Calculations on the (11-20) face of trigonal CoNiAsSb in P3m1 (7.4 Å thick film) with PBE (remark: doubtful: it includes the strain energy of another functional's geometry) yield a γ_surf of 0.9 J m-2.
With r2SCAN, we obtain for the (111) face of L12 Fe3Ge (6.3 Å thick film) a vacuum work function of 4.7 eV.
Calculations on an I atom occupying a Te lattice site (next to 3 Ga) in trigonal InGaSeTe in P3m1 (1 in every 8 substituted) with SevenNet-0+D3(BJ) (machine-learned potential) yield an energy of substitution of -0.6 eV.
Calculations on 1T-Nb2CS2 in P-3m1 with PBE+D3(BJ) yield a cell volume per atom of 15 A^3/atom. In experiments on Nb2CS2 (P-3m1), the volume is 15.82 Å³/atom (diffraction).
With PBE, we obtain for Sc4C3N in Pm-3m a ρ_calc of 3.822 g/cm³, a mean nearest-neighbour (NN) spacing of 2.320 Å, a lattice constant a of 4.639 Å, a mean N–neighbor distance (6 nearest neighbors) of 2.320 Å and a mean C–neighbor distance (6 nearest neighbors) of 2.320 Å.
Calculations on the (010) face of orthorhombic CdZnO2 in Pmc21 (6.1 Å thick film) with PBE yield a mean nearest-neighbour (NN) spacing of 1.996 Å, a film thickness measured between the outermost atomic centers of 4.070 Å and a minimum atomic pair distance r_min of 1.943 Å.
Calculations on the (110) face of zinc-blende aluminum arsenide (6.0 Å thick film) with PBEsol yield an EA of 5.0 eV. In the lab, AlAs (zincblende, F-43m) shows an electron affinity of 3.5 eV (298 K).
Calculations on a Mg atom occupying an Ag lattice site (site 4 of 4) in monoclinic Ag9In2Sn in P2/m (1 in every 18 substituted) with r2SCAN yield a mean density of states in a window of roughly ±0.4 eV centred on EF of 0.286 states/eV per atom.
With HSE06@PBE, we obtain for the (110) face of tetragonal SnGeSeTe in P4mm (5.9 Å thick film) (remark: doubtful: the step to a band edge, which was taken from another method's bands, may not hold here) a VBM depth below vacuum of 4.4 eV.
Calculations on a neutral O vacancy (4-fold site) in Sr2RuNbO6 in I4/m (30-atom cell, from the pure elements) with PBEsol yield a formation energy E_f of 4.8 eV.
Calculations on rhombohedral NaLiNb2O6 in R3 with PBEsol yield a calculated largest energy gap near the Fermi level of 3.187 eV and a calculated HOMO-LUMO energy gap ΔEHL of 3.187 eV.
Calculations on the (001) face of bcc iron (7.0 Å thick film) with AM05 yield a mean density of states in a window of roughly ±0.2 eV centred on EF of 1.190 states/eV per atom, a DOS spin polarization near EF of -33.94 % and a largest single-site spin moment (m_max) of 3.072 Bohr magnetons.